B3LYP run on sodium hydride (Fm-3m, No. 225) finished: unit-cell parameter a = 4.808 Å [measured: a = 4.89 Å (rock salt)]
r2SCANh run on K2Ca(CO3)2 (R-3m, No. 166) finished: compression modulus = 53 GPa [measured: bulk modulus = 46.9 GPa (single crystal, 295 K, single-crystal and powder synchrotron XRD in a diamond anvil cell)]